Computed values

Formula	Space group	Case	Functional	Remark	Result	experiment
Hf3S4Te2	C2/m	+1% biaxial strain in the (100) plane	r²SCAN+D3(BJ)	without LO-TO splitting	highest phonon wavenumber at q = 0 (without LO–TO splitting) 322 cm-1	-
Mg2Cd3Se2Te3	Imm2	at 8 GPa	DFT-HSE06	-	calculated lowest direct bandgap 2.340 eV	-
SnLa2SrO6	R-3	-	SevenNet-l3i5 (machine-learned potential)	-	lowest Γ-point phonon frequency excluding acoustic modes (imaginary reported as negative) 109.2 cm-1	-
B2PAs	P-4m2	under +4.5% shear between [100] and [001]	PET-MAD-S 1.6 (machine-learned potential)	-	E_strain 13.14 meV per atom; tangential stress 7.387 GPa	-
Pb3CdSe3Te	R3m	-	DFT (LDA)	-	direction-averaged hole mass m_h (harmonic mean) 0.399 mₑ	-
NiSrSO6	P312	-	DFT (LDA)	-	Debye temperature (elastic) 574.5 K	-
hexagonal RuScSi	-	-	PBEsol+DMFT	-	largest long-lived d-shell local moment in the paramagnetic state 0.076 μ_B; instantaneous d-shell moment (maximum over sites) 1.446 μ_B; quasiparticle mass enhancement factor m*/m_b 1.068	-
Pt2SnS6	C2/m	-	RS-DDH+SOC	-	calculated band-gap energy 1.84 eV	-
NbHfCSb	P6_3mc	-	r²SCAN+rVV10	-	formation energy per atom -0.71 eV per atom	-
KGeBi	R3m	-	PET-OMat-S (machine-learned potential)	-	average volume per atom 35.6 A^3/atom	-
Na2CdS2	P3m1	-	DFT-r2SCAN	-	average volume per atom 22.1 A^3/atom	-
Al2CuIrW2	F222	-	DFT (LDA)	doubtful: it includes the strain energy of another functional's geometry	formation energy per atom -0.10 eV per atom	-
TaWMoAs3	R3	on the lattice of TaWMoP3	DFT-r2SCAN	-	c-axis resistivity scaling figure of merit (ρ_0λ) 8.659 10⁻¹⁶ Ω m²	-
CuSrBaSb2	Cmc2_1	-	DFT-PBEsol	without LO-TO splitting	highest phonon wavenumber at q = 0 (without LO–TO splitting) 168 cm-1	-
TiCu2As2	P-3m1	-	MACE-MPA-0 (machine-learned potential)	-	average volume per atom 16.3 A^3/atom	-
TaRh3	P63/mmc	-	MACE-MPA-0 (machine-learned potential)	-	average volume per atom 14.8 A^3/atom	TaRh3 (Pm-3m): volume 14.38 Å³/atom (diffraction)
CuPtS2	Pmna	-	r²SCAN+SOC	-	average volume per atom 18.3 A^3/atom	-
SrBa2As2	P-3m1	(0001)-plane biaxial strain: +1.5%	DFT-r2SCAN	without LO-TO splitting	highest phonon wavenumber at q = 0 (without LO–TO splitting) 136 cm-1	-
MoWGe4	P4/mmm	-	LDA (VWN)	-	electronic density of states near the Fermi level (within about 0.4 eV) 0.269 states/eV per atom	-
W3N	P6_322	-	r²SCAN+SOC	-	formation energy per atom -0.01 eV per atom	-
anti-NiAs-type niobium mononitride	-	at p = 2.5 GPa	DFT-r2SCAN	-	average volume per atom 10.6 A^3/atom	NbN (P63/mmc) at ambient pressure: volume 10.55 Å³/atom (diffraction)
YMg2Si2	I4/mmm	-	DFT-PBEsol	-	electronic density of states near the Fermi level (within about 0.2 eV) 0.404 states/eV per atom; polarization-averaged intraband plasma energy 4.941 eV; bare in-plane plasma frequency ω_p,ab 4.418 eV; c-axis Drude plasma frequency 5.849 eV; direction-averaged ρλ 14.69 10⁻¹⁶ Ω m²; bulk resistivity × MFP, basal plane 18.03 10⁻¹⁶ Ω m²	-
Ga2CuCaGe	I4mm	-	DFT-PBEsol	-	lowest Γ-point phonon frequency excluding acoustic modes (imaginary reported as negative) 89.11 cm-1; basal-plane resistivity due to electron-phonon scattering at room temperature 8.221 μΩ cm; 300 K lattice-scattering resistivity along c 36.74 μΩ cm; electron-phonon coupling constant λ 0.270; 300 K electron mean free path 16.85 nm	-
strontium zirconium oxide	R-3	-	DFT (LDA)	doubtful: it includes the strain energy of another functional's geometry	formation energy per atom -3.73 eV per atom	SrZrO3 (Pnma): formation enthalpy -422.6 kcal/mol, or -3.665 eV/atom (298 K)
Al2GaInSb4	I-4	-	DFT-PBEsol	-	lowest Γ-point phonon frequency excluding acoustic modes (imaginary reported as negative) 49.36 cm-1	-
MoVSi2	Pmm2	using the TiMoSi2 cell parameters	r²SCAN+rVV10	-	electronic density of states near the Fermi level (within about 0.2 eV) 0.695 states/eV per atom; mean Fermi velocity ⟨v_F⟩ 4.305 10⁵ m/s; polarization-averaged intraband plasma energy 5.483 eV; direction-averaged ρλ 8.922 10⁻¹⁶ Ω m²	-
LaSbAs2O8	I-4	-	DFT (LDA)	doubtful: the cell and its end members may not have kept one structure	formation energy referenced to the I41/a phases of LaAsO4 and SbAsO4 6.538 meV per atom	-
MgPb3SeTe3	R3m	-	DFT-r2SCAN	-	calculated band-gap energy 0.82 eV	-
MoZn3O6	R3	(0001)-plane biaxial strain: +1%	DFT-r2SCAN	without LO-TO splitting	highest phonon wavenumber at q = 0 (without LO–TO splitting) 808 cm-1	-
SrB2Se4	Cccm	-	TASK	-	average electron effective mass 0.52 mₑ	-
HgCd3S2Se2	R3m	-	DFT-PBEsol	-	average volume per atom 26.5 A^3/atom	-
aurous sulfide	Pn-3m	-	DFT-HSE06	-	average volume per atom 24.9 A^3/atom	volume 21.09 Å³/atom (diffraction)